Calculated properties

Q: What does B3PW91 give for Cd_Hg (site 1 of 2) in Hg₃ZrSe₂Cl₆ (#14) (site fraction 1/6)?
A: The theoretical widest gap near the Fermi level is 3.928 eV and the theoretical gap between filled and empty levels is 3.928 eV.

Task: estimate the r2SCAN meta-GGA result for Zn_Ag in AgIBr₂ (#12) (site fraction 1/8).
Answer: theoretical widest gap near the Fermi level 0.671 eV and theoretical gap between filled and empty levels 0.000 eV

Q: What does HSE06 hybrid DFT give for In substituting for Hg (next to 2 Se and 2 Te) in CdHg2SeTe2 (C2) (1 in 10)?
A: The theoretical widest gap near the Fermi level is 0.209 eV and the theoretical gap between filled and empty levels is 0.000 eV.

Task: estimate the r2SCAN meta-GGA result for Pb₆Sn₂Se₇Te (#6).
Answer: theoretical widest gap near the Fermi level 0.533 eV and theoretical gap between filled and empty levels 0.533 eV

Task: estimate the DFT (PBEsol) result for neutral V_Pt (next to 5 S and 1 Te) in a sheet of Pt₃TeS₅ (calculated in a cell of 27 atoms).
Answer: theoretical widest gap near the Fermi level 0.611 eV and theoretical gap between filled and empty levels 0.611 eV

Task: estimate the r2SCAN meta-GGA result for Cr_V (site 3 of 3) in V₃SnO₈ (#1) (site fraction 1/9) (remark: doubtful).
Answer: theoretical widest gap near the Fermi level 0.596 eV

Q: What does r2SCAN meta-GGA give for O_S (next to 2 Cu and 1 V) in RbCu₂VS₄ (#40) (site fraction 1/16)?
A: The theoretical widest gap near the Fermi level is 1.279 eV and the theoretical gap between filled and empty levels is 1.279 eV.
Experiment gives undoped RbCu2VS4 (Ama2) a band gap of 1.45 eV (optical measurement).

Task: estimate the r2SCAN+D3(BJ) result for Ti substituting for Bi (next to 6 Te) in Bi2Sb4Se3Te6 (P3m1) (1 in 6) (remark: doubtful: the moment doesn't fit the electron count, so bands are partly filled on this k-mesh).
Answer: theoretical widest gap near the Fermi level 0.301 eV

Q: What does HSE06 hybrid DFT give for Ge substituting for Al in SrAl2Te4 (Cccm) (1 in 8)?
A: The theoretical widest gap near the Fermi level is 0.888 eV and the theoretical gap between filled and empty levels is 0.000 eV.

Q: What does DFT (PBEsol) give for neutral V_Cd (site 6 of 8) in Cd₈SSe₇ (#156) (calculated in a cell of 48 atoms) (remark: doubtful: the moment doesn't fit the electron count, so bands are partly filled on this k-mesh)?
A: The theoretical widest gap near the Fermi level is 0.389 eV and the theoretical gap between filled and empty levels is 0.000 eV.

Task: estimate the DFT (PBEsol) result for Ge_Si (site 5 of 5) in SnSi₇C₈ (#25) (with 7.14% germanium).
Answer: theoretical widest gap near the Fermi level 0.963 eV and theoretical gap between filled and empty levels 0.963 eV

Task: estimate the mTASK result for Bi_Cu in 2H-CuAlO₂ (#194) (site fraction 1/8).
Answer: theoretical widest gap near the Fermi level 1.430 eV and theoretical gap between filled and empty levels 0.000 eV